Computed values

crystal & symmetry & system & theory & remark & result & expt. \\
\hline
TiZrN2 & P4/mmm & - & WC & - & density of electronic states g(E) within roughly 0.2 eV on either side of the Fermi level 0.404 states/eV per atom; Fermi velocity averaged over the Fermi surface 7.487 10⁵ m/s & - \\
C₅Si₇ & Cm & - & PET-MAD-S 1.6 (machine-learned potential) & - & atomic volume 12 Å^3/atom & - \\
In₃Al₃P₂As₄ & Cm & - & HSE06@PBE & - & theoretical lowest direct bandgap 1.645 eV & - \\
ordered Hf₀.₅Zr₀.₅I₄ & P2 & - & rSCAN & - & theoretical lowest direct bandgap 2.205 eV & - \\
BaMnSb₂ & I4/mmm & +2.4% biaxial strain in the (100) plane & DFT (LDA) & - & largest on-site spin moment 3.867 Bohr magnetons & BaMnSb2 (I4/mmm): ordered moment 3.95 μB (for Mn, at 4 K, by neutron diffraction, on a single crystal) \\
C₃Si & P-4m2 & +1% biaxial strain in the (001) plane & rSCAN & - & atomic volume 8 Å^3/atom & - \\
rock-salt ZnO & Fm-3m & +4.5% biaxial strain in the (001) plane & GW (G₀W₀@PBE) & - & theoretical band gap 1.6 eV & unstrained ZnO (wurtzite, P63mc): band gap 3.37 eV (bulk) \\
AgVSe2 & R-3m & - & DFT (PBEsol) & not the ground state & enthalpy of formation -0.3 eV/atom & - \\
WMoS₃Se & P3m1 & -3% biaxial strain in the (0001) plane & GFN1-xTB (tight binding) & doubtful: it relaxed to a cell whose proportions differ from the given one's by over 8% & atomic volume 17 Å^3/atom & - \\
RbAu₃Se₂ & P-3m1 & - & DFT (r2SCAN) & - & G_VRH 5.90 GPa; polycrystalline Young's modulus (Hill) 15.62 GPa; elastic stiffness coefficient c11 23.81 GPa; elastic stiffness coefficient c12 13.30 GPa; elastic stiffness coefficient c13 11.64 GPa & - \\
TiFePtNi & Pmmm & - & DFT (PBE) & - & net magnetization 0.5 μB per atom & - \\
monoclinic GaAlO₃ & - & -3% biaxial strain in the (001) plane & GLLB-SC & - & theoretical band gap 6.4 eV & GaAlO3 (alloy, R-3c): band gap 6.45 eV (film, XPS energy-loss onset) \\
Ga₃N₂As & I-4m2 & -4.5% biaxial strain in the (100) plane & AM05 & - & atomic volume 14 Å^3/atom & - \\
ScBN₂ & P3m1 & - & hybrid DFT (HSE06) & - & theoretical band gap 3.2 eV & - \\
In₂GaAl₂Sb₅ & R3m & - & PET-MAD-S 1.6 (machine-learned potential) & - & B_0 46 GPa & - \\
ordered SnS₀.₂₅Se₁.₇₅ & P3m1 & - & DFT (LDA) & doubtful: it includes the strain energy of another functional's geometry & enthalpy of formation -0.2 eV/atom & - \\
CoCu₂Al & P4mm & - & PET-OMat-S (machine-learned potential) & without LO-TO splitting & highest-frequency Γ mode without LO–TO splitting 325 cm-1 & - \\
ordered Cd₀.₂Zn₀.₈S & R3m & - & DFT (PBE) & - & harmonic mean of the directional hole effective masses 0.529 m₀ & - \\
Os₂Si₃ & Pbcn & +3% biaxial strain in the (001) plane & DFT (r2SCAN) & doubtful & harmonic mean of the directional hole effective masses 0.697 m₀ & - \\
ScYAl₂O₆ & I-42m & - & SevenNet-0+D3(BJ) (machine-learned potential) & - & atomic volume 10 Å^3/atom & - \\
hexagonal close-packed Pd & - & -1% biaxial strain in the (10-10) plane & DFT (r2SCAN) & without LO-TO splitting & highest-frequency Γ mode without LO–TO splitting 220 cm-1 & - \\
ordered NaBr₀.₇₅Cl₀.₂₅ & Pm-3m & at 1.5 GPa & DFT (LDA) & - & harmonic mean of the directional hole effective masses 0.921 m₀ & - \\
La₂MnTiO₆ & P4/mmm & - & CHGNet 0.3.0 (machine-learned potential) & - & lowest zone-centre optic mode frequency (negative when imaginary) -164.3 cm-1 & - \\
L12 Ag₃Au & - & - & optB88-vdW & - & lowest zone-centre optic mode frequency (negative when imaginary) 95.42 cm-1 & - \\